Simulation summary

crystal & symmetry & system & functional & remark & result & measured \\
\hline
GaTeCl & No. 58 & (010) surface plane & r2SCAN+rVV10 & - & VBM depth below vacuum 6.78 eV & - \\
Tl$_{2}$MoO$_{4}$ & No. 5 & - & hybrid DFT (HSE06) & - & calculated smallest direct band-gap energy E$_{g}$,dir 4.30 eV; calculated SOC-corrected band gap 3.94 eV & - \\
Mo2ReAl & Fm-3m & - & DFT (r2SCAN) & - & E$_{f}$ -0.03 eV per atom & - \\
Nb$_{7}$VN$_{12}$ & No. 6 & neutral vacant N site (Va$_{N}$), N-rich & DFT (r2SCAN) & - & formation energy E$_{f}$ 0.39 eV & - \\
TaSe2 & Pmma & - & r2SCAN+D4 & - & cell volume per atom 23.3 Å³ per atom & TaSe2 (P63/mmc): volume = 21.67 Å³/atom (diffraction) \\
NaBaLaWO6 & P21 & neutral O vacancy & r2SCAN+U & - & change in total supercell magnetisation on introducing a vacancy 2 μB & - \\
LaCl$_{3}$ & No. 63 & - & DFT (r2SCAN) & - & cell volume per atom 26.6 Å³ per atom & - \\
LiAg$_{3}$O$_{4}$ & No. 218 & - & DFT (r2SCAN) & - & crystal density 6.78 g/cm3; decomposition energy (negative if stable) 7 meV atom⁻¹; crystal binding energy relative to isolated atoms 3.21 eV per atom; density of states at the Fermi energy 0.48 per eV per atom & - \\
Ca$_{8}$Y$_{2}$Ni$_{16}$GeSi$_{3}$ & No. 14 & (100) surface plane & RPBE & on the CaNi side of (100), nearest to Ca and Ni & DFT-RPBE N$_{2}$ dissociation barrier starting from the gas-phase molecule 0.09 eV & - \\
ThFeB$_{4}$ & No. 55 & - & DFT (r2SCAN) & - & compression modulus 198 GPa & - \\
β1-NiZn & - & - & DFT (r2SCAN) & - & E$_{f}$ -0.25 eV per atom & - \\
Li$_{2}$Al$_{2}$TiSi$_{3}$O$_{12}$ & No. 4 & (001) surface plane & DFT (r2SCAN) & - & H$_{2}$O adsorption energy with the functional used in this calculation -0.47 eV & - \\
Au$_{2}$Ir$_{3}$Te$_{9}$ & No. 63 & (001) surface plane & RPBE & - & RPBE E$_{ad}$(CO) -0.01 eV & - \\
RbBaVSe4 & Pnma & - & DFT (r2SCAN) & - & cell volume per atom 31.3 Å³ per atom & - \\
KLaWO$_{5}$ & No. 19 & - & DFT (r2SCAN) & - & Wulff-averaged surface energy 0.48 J m-2; area fraction of the dominant facet family in the Wulff shape 43 %; Wulff shape flatness 1; elongation of the equilibrium crystal shape 1.22; Wulff crystal sphericity 0.90; E$_{f}$ of a 5 nm nanoparticle -2.731 eV per atom & - \\
Nb$_{2}$MoGe$_{2}$ & No. 127 & (201) surface plane & DFT (r2SCAN) & - & surface energy 1.69 J m-2 & - \\
ordered Ga$_{0.25}$Al$_{1.75}$O$_{3}$ & No. 148 & - & hybrid DFT (HSE06) & - & calculated E$_{gap}$ 7.41 eV & - \\
Zn$_{2}$InS$_{4}$ & No. 166 & (01$\bar{1}$2) surface plane & r2SCAN+rVV10 & - & surface energy 0.34 J m-2 & - \\
Fe$_{4}$Ni$_{5}$Al$_{10}$ & No. 87 & - & DFT (r2SCAN) & - & magnetization M 0.00 μ_B/atom & - \\
Zr$_{3}$Sn & No. 221 & (100) surface plane & DFT (r2SCAN) & - & surface energy 1.56 J m-2 & - \\
C54 TiGe2 & Fddd & (001) surface & DFT (r2SCAN) & - & WF 4.17 eV & - \\
ZnAl$_{2}$O$_{4}$ spinel & No. 227 & (100) surface plane & r2SCAN+rVV10 & - & semi-local DFT ionization potential (IP) 6.56 eV; χ (semilocal DFT) 1.79 eV & - \\
Na$_{2}$Hf$_{5}$Sn$_{2}$B$_{8}$ & No. 164 & - & DFT (r2SCAN) & - & magnetization M 0.00 μ_B/atom & - \\
Zr4Cu4In3Ge & P-43m & - & DFT (r2SCAN) & - & crystal density 7.45 g/cm3; decomposition energy (negative if stable) 73 meV atom⁻¹; crystal binding energy relative to isolated atoms 4.47 eV per atom; density of states at the Fermi energy 0.24 per eV per atom & - \\